DFT results

Task: estimate the vdW-DF-cx result for the Si (001) surface (H-passivated thin film, t = 5.5 Å).
Answer: ionization energy 5.44 eV

Task: estimate the PBE result for the L12 Ni3Fe (111) surface (thickness t = 6.1 Å).
Answer: work function 5.02 eV

Q: What does GFN1-xTB (tight binding) give for Si4Ge3C (P-43m, cubic)?
A: The volume is 19.5 Å³ per atom.

Q: What does PBE+D3 give for a 2D form of β-GaSe (4 monolayers)?
A: The theoretical smallest direct gap is 1.120 eV.
In experiments on bulk GaSe (P63/mmc), the smallest direct gap is 1.97 eV (powder, diffuse reflectance).

Task: estimate the PBE result for Vac_S^{0} in wurtzite CdS (P6_3mc, hexagonal) (36 atoms per supercell).
Answer: mean outward shift of the defect site's first shell of neighbours -0.260 Å and largest shift of a host atom 0.621 Å

Task: estimate the HSE06 result for Mg2TiGeO6 (R3, rhombohedral).
Answer: theoretical widest gap near the Fermi level 5.018 eV and theoretical gap between filled and empty levels 5.018 eV

Task: estimate the PET-OMat-S (machine-learned potential) result for Ni4As3Bi (Imm2, orthorhombic) (remark: doubtful: it relaxed to a cell whose proportions differ from the given one's by over 8%).
Answer: lowest optical phonon at the zone centre (negative if imaginary) 60.78 cm⁻¹

Task: estimate the r2SCAN result for the (100) surface of ZrTi2O (Cmmm) (9.3 Å film).
Answer: density of states within about 0.2 eV of the Fermi level 0.810 states/eV per atom

Q: What does PBEsol give for the MgZn3O4 (100) surface (Imm2, orthorhombic) (thickness t = 3.5 Å)?
A: The mean distance to the nearest neighbour is 1.886 Å, the distance between the film's outermost nuclei is 1.936 Å and the shortest distance between two atoms is 1.849 Å.

Q: What does LDA give for the VMoN2 (10-10) surface (P-3m1, trigonal) (thickness t = 4.9 Å) (remark: doubtful: it includes the strain energy of another functional's geometry)?
A: The surface energy is 2.48 J/m².

Q: What does PET-OMAD-S (machine-learned potential) give for the MgZrN2 (10-10) surface (R-3m, rhombohedral) (thickness t = 3.7 Å)?
A: The surface energy is 2.20 J/m².

Task: estimate the r2SCAN result for the RuNiSi4 (101) surface (P4/mmm, tetragonal) (thickness t = 9.6 Å).
Answer: work function 5.14 eV